Computed values

When PdSeF₆ in R3̄, #148 is calculated with DFT (r2SCAN), the volume is 14.0 Å³/atom.
We ran r²SCAN+rVV10 on Na₂Pb₃Te₄ in C2/m, #12 and found that its volume is 37.4 Å³/atom.
We ran r²SCAN+rVV10 on lithium chloride monoammoniate in Cmc2₁, #36 and found that its volume is 11.4 Å³/atom.
We ran r²SCAN+U+rVV10 on Hg₃MnS₂F₆ in P3̄m1, #164 and found that its volume is 17.7 Å³/atom.
We ran DFT (r2SCAN) on Pd₂TiIn in P4/mmm, #123 and found that its volume is 16.7 Å³/atom.
We ran DFT (r2SCAN) on Sc5RhCu4 in P4/mmm and found that its volume is 16.9 Å³/atom.
We ran DFT (r2SCAN) on Sr₂RhAl₃ in P6₃/mmc, #194 and found that its volume is 22.0 Å³/atom.
When BaRhSiN in P4/nmm is calculated with DFT (r2SCAN), the volume is 18.4 Å³/atom.
We ran DFT (r2SCAN) on AgZnIn₁₀S₁₆ in P4̄m2, #115 and found that its volume is 23.0 Å³/atom.
When Y₆Co₂Sn in Immm, #71 is calculated with DFT (r2SCAN), the volume is 25.8 Å³/atom.
We ran r²SCAN+rVV10 on Y₆SiP₂Te₃ in C2/m, #12 and found that its volume is 26.2 Å³/atom.
We ran r²SCAN+U on AcFeTcO₆ in P312, #149 and found that its volume is 13.8 Å³/atom.
We ran DFT (r2SCAN) on Tb₃ReO₇ in Amm2, #38 and found that its volume is 13.1 Å³/atom. In the lab, Tb3ReO7 (Cmcm) shows a volume of 13.04 Å³/atom (diffraction).
When Pd₂GeSi in Pmn2₁, #31 is calculated with DFT (r2SCAN), the volume is 15.4 Å³/atom.
When Cd₃Ga₂Te₆ in C2, #5 is calculated with r²SCAN+rVV10, the volume is 32.8 Å³/atom.
When Ti₅Ga₃ in I4/mcm, #140 is calculated with DFT (r2SCAN), the volume is 16.2 Å³/atom. Experimentally, Ti5Ga3 (P63/mcm) has a volume of 16.55 Å³/atom (diffraction).
When TaNbMo₂ in Fm3̄m, #225 is calculated with DFT (r2SCAN), the volume is 16.6 Å³/atom.
When Sc₂RhPuO₈ in Cmmm, #65 is calculated with r²SCAN+U, the volume is 12.2 Å³/atom.
We ran r²SCAN+rVV10 on Rb₂TlZnCl₅ in I4/mcm, #140 and found that its volume is 28.7 Å³/atom.
When Rh₂IrAl₈ in Cm, #8 is calculated with DFT (r2SCAN), the volume is 15.4 Å³/atom.
When YbThSi₂O₇ in C2, #5 is calculated with DFT (r2SCAN), the volume is 13.9 Å³/atom.
When BaSrMgSb2 in Cmc21 is calculated with r²SCAN+rVV10, the volume is 35.4 Å³/atom.
We ran r²SCAN+rVV10 on C₁₀H₁₄B₂Cl₄N₂O₄Pd in P1̄, #2 and found that its volume is 11.0 Å³/atom. When C10H14B2Cl4N2O4Pd (P-1) is measured, the volume is 11.42 Å³/atom (100 K, diffraction).
When Ho₆Zn₂₃ in Fm3̄m, #225 is calculated with DFT (r2SCAN), the volume is 16.8 Å³/atom.
We ran DFT (r2SCAN) on AmHg₂Cd in Fm3̄m, #225 and found that its volume is 24.4 Å³/atom.
We ran DFT (r2SCAN) on Rh₂In in Pnma, #62 and found that its volume is 15.6 Å³/atom.
We ran DFT (r2SCAN) on RbMnPaN₃ in P2₁/m, #11 and found that its volume is 19.5 Å³/atom.
We ran r²SCAN+rVV10 on GdInCl₆ in C2, #5 and found that its volume is 28.4 Å³/atom.
When Sr₂ZnSbS₅ in Cmc2₁, #36 is calculated with DFT (r2SCAN), the volume is 23.6 Å³/atom.
We ran DFT (r2SCAN) on BeGeAsP in I2₁2₁2₁, #24 and found that its volume is 18.6 Å³/atom.
We ran DFT (r2SCAN) on Ag₆GaSb in P4/mmm, #123 and found that its volume is 18.1 Å³/atom.
When Y2GaSi in P21/m is calculated with DFT (r2SCAN), the volume is 22.8 Å³/atom.